Computed values

Ga3AlP2As2 (R3m), neutral As-on-P antisite (site 2 of 2), 32-atom cell, from the pure elements by revPBE (remark: doubtful) -> formation energy 0.10 eV
NbZrO4 (P-4m2), neutral point defect Va_O (4-fold site), under -2.4% of biaxial strain in the (001) plane, 24-atom cell by LDA (remark: doubtful) -> mean density of states in a window of roughly ±0.4 eV centred on EF 0.365 states/eV per atom
Sn4As3 (R-3m), neutral point defect Va_Sn (3-fold site), 28-atom cell, Sn-rich by r2SCAN -> formation energy 0.81 eV
stishovite (silica) (P4_2/mnm), (100)-oriented surface, 16.9 Å film by LDA -> calculated bandgap energy 4.49 eV [experimental value: bulk SiO2 (P42/mnm): optical gap 8.75 eV (single crystal, 290 K, optical absorption threshold)]
Ti4TaNb2Al9 (Pmmm) by MACE-MPA-0 (machine-learned potential) -> atomic volume 16.2 A^3/atom
cotunnite-type calcium hydride by MACE-MPA-0 (machine-learned potential) -> atomic volume 12.0 A^3/atom [experimental value: volume 12.23 Å³/atom (293 K, diffraction)]
RuNiSi4 (P4/mmm), (101) surface, 6.4 Å film by r2SCAN+rVV10 -> E_vac − EF 5.17 eV
CaCd3F8 (Pm-3m) by PET-OMat-S (machine-learned potential) -> atomic volume 13.9 A^3/atom
Ag3Cd(0001) slab (P6_3/mmc), 9.5 Å film by PBEsol -> mean density of states in a window of roughly ±0.2 eV centred on EF 0.443 states/eV per atom
titanium monosilicide(010) slab (Cmmm), 8.4 Å film by PBEsol -> calculated bandgap energy 0.00 eV [experimental value: bulk TiSi (Pnma): band gap 0 eV (metallic, no gap)]
rock-salt aluminum nitride(110) slab, 22.9 Å film by LDA -> IP 4.77 eV [experimental value: AlN (P63mc): ionisation energy 9.5 eV (air-exposed epitaxial film, unchanged after sputter and anneal, synchrotron ARUPS)]
Be2Mn(10-10) slab (P6_3/mmc), 3.6 Å film by PBEsol (remark: doubtful) -> mean density of states in a window of roughly ±0.2 eV centred on EF 1.044 states/eV per atom
GeSiCSn (R3m), point defect Bi_Sn, 1 in 7 by PBE+D3(BJ) (remark: doubtful: it includes the strain energy of another functional's geometry) -> substitution energy 1.46 eV
NaGaSe2 (I4/mcm), neutral point defect Va_Ga, 32-atom cell, from the pure elements by PET-OMat-S (machine-learned potential) -> formation energy 4.13 eV
Bi2Sb2SeSTe4 (Cm) by PET-OMAD-S (machine-learned potential) -> isotropic aggregate VS 1.496 km/s, Debye temperature (elastic) 158.3 K
MgSiTe3 (R3m) by PET-OMat-S (machine-learned potential) (remark: doubtful: it includes the strain energy of another functional's geometry) -> heat of formation -0.19 eV per atom
NiCuAl5 (R3m) by PBEsol -> mean density of states in a window of roughly ±0.4 eV centred on EF 0.386 states/eV per atom
SbVSe4 (P2/m), sheet, 2 layers by LDA (remark: doubtful) -> E_vac − EF 5.39 eV
platinum diantimonide(11-20) slab (P-3m1), 3.9 Å film by PBEsol -> mean density of states in a window of roughly ±0.2 eV centred on EF 0.344 states/eV per atom
NaAg2In3S6 (C2/m) by PBEsol -> atomic volume 19.6 A^3/atom
akimotoite (magnesium metasilicate) (R-3) by PBE+D3 (remark: doubtful) -> directionally averaged hole effective mass (harmonic mean) 2.264 mₑ
Ga6PAs5 (P3m1), point defect Be_Ga (site 4 of 6), 1 in 18 by PBEsol (remark: doubtful) -> substitution energy 0.69 eV
TaNbP2 (Imm2), point defect Ge_P (site 3 of 6), 16.7% Ge by PBE -> calculated E_gap (HOMO-LUMO) 0.000 eV
AlInGa6P4As4 (P1) by PBE+D3(BJ) -> atomic volume 22.4 A^3/atom
zinc-blende CdTe (F-43m), (110) surface, 6.9 Å film by PBEsol -> surface energy per unit area 0.29 J m⁻²
HfZrSn4S8Se4 (P1), neutral point defect Va_S (site 8 of 8), 36-atom cell by PBE+D3(BJ) -> calculated maximum bandgap in the neighbourhood of the Fermi energy 0.505 eV, calculated E_gap (HOMO-LUMO) 0.505 eV
Si2GeN4(010) slab (P2_1/m), 7.4 Å film by LDA -> electron affinity 5.00 eV
SnGe2(10-11) slab (P-3m1), 6.9 Å film, hydrogen-capped by PBEsol+D3(BJ) -> calculated bandgap energy 0.32 eV
NaHg2 (P6/mmm), (10-10) surface, 13.5 Å film by r2SCAN -> calculated bandgap energy 0.00 eV [experimental value: bulk NaHg2 (hexagonal, P6/mmm): band gap 0 eV (a metal, no gap)]
TaNbW2C4 (P3m1), point defect Sb_Nb, 1 in 4 by PBE (remark: doubtful: it includes the strain energy of another functional's geometry) -> substitution energy 6.89 eV
TiNbCoRu (Imma) by PBE (remark: doubtful: it includes the strain energy of another functional's geometry) -> heat of formation -0.31 eV per atom
L12 Ag3Mg(111) slab, 7.2 Å film by PBE+D3(BJ) (remark: doubtful: it includes the strain energy of another functional's geometry) -> surface energy per unit area 1.31 J m⁻²